compound; space group; system; experiment; theory; remark; result
MoRhPt2Al4; P4mm; -; -; r2SCAN; -; E_f -0.78 eV atom⁻¹
trigonal AlGaCu2O4; P-3m1, #164; -; CuAl0.5Ga0.5O2 (alloy, R-3m): band gap = 2.84 eV (optical absorption); r²SCAN+D4; -; calculated band gap 1.70 eV
rhombohedral Pt2NaSe3; R-3m, #166; -; -; r2SCAN; doubtful: two programs disagree under PBEsol; "lattice thermal conductivity (κxx + κyy + κzz)/3 at room temperature 2.416 W/(m K); isotropic average of the lattice thermal conductivity tensor at room temperature in the absence of isotopic disorder 2.469 W/(m K)"
monoclinic Al2Te3Se2; Cm, #8; -; -; r²SCAN+D4; -; volume 29.3 A^3/atom
orthorhombic Al6PAs5; C222, #21; -0.75% (001) biaxial strain; -; r2SCAN; -; "lowest optical-branch frequency at the BZ center (negative for an imaginary mode) 99.86 1/cm; lattice thermal conductivity (κxx + κyy + κzz)/3 at room temperature 56.70 W/(m K); isotropic average of the lattice thermal conductivity tensor at room temperature in the absence of isotopic disorder 56.70 W/(m K)"
rhombohedral BiY6O12; R-3, #148; under uniaxial strain of -0.8% in the [0001] direction; -; HSE06; -; "D(E) averaged from about 0.4 eV below to about 0.4 eV above EF 0.466 states/eV per atom; ΔE vs. the undeformed cell 0.604 meV atom⁻¹; uniaxial stress (+ tensile, − compressive) -1.744 GPa"
orthorhombic PtGe2 (platinum digermanide); Pnnm, #58; under uniaxial strain of +1.2% in the [001] direction; unstrained PtGe2 (Pnnm): volume = 17.39 Å³/atom (diffraction); PBEsol; -; volume 17.5 A^3/atom
tetragonal Ni2PtRhGe2; P4mm, #99; -; -; r2SCAN; -; volume 13.2 A^3/atom
tetragonal CuTaSi2; P4/nmm, #129; -; -; BLYP; doubtful: it includes the strain energy of another functional's geometry; E_f -0.11 eV atom⁻¹
Y2Pt3Si; R-3m; -; -; r2SCAN; -; "D(E) averaged from about 0.2 eV below to about 0.2 eV above EF 0.363 states/eV per atom; ħω_p (directional average) 4.744 eV; unscreened plasma energy in the basal plane 3.570 eV; ħω_p,c 6.481 eV; product of resistivity and electron mean free path, averaged over directions 15.71 10⁻¹⁶ Ω m²; ab-plane ρ × λ 24.22 10⁻¹⁶ Ω m²"
orthorhombic Au4Ru4MoTa3; Imm2, #44; -; -; HSE06; doubtful: the cell and its end members may not have kept one structure; enthalpy of mixing ΔH_mix from the I4mm end members TaRuAu and MoRuAu 19.24 meV atom⁻¹
GaAlN2; P3m1; at 3 GPa; -; PBEsol; -; "lattice parameter along the a axis 3.131 Å; c lattice constant 5.070 Å; density ρ 4.812 g/cc; average distance from each atom to its closest neighbor 1.899 Å; smallest first-neighbour distance of aluminum 1.889 Å; distance from Al to its farthest first-shell neighbor 1.896 Å"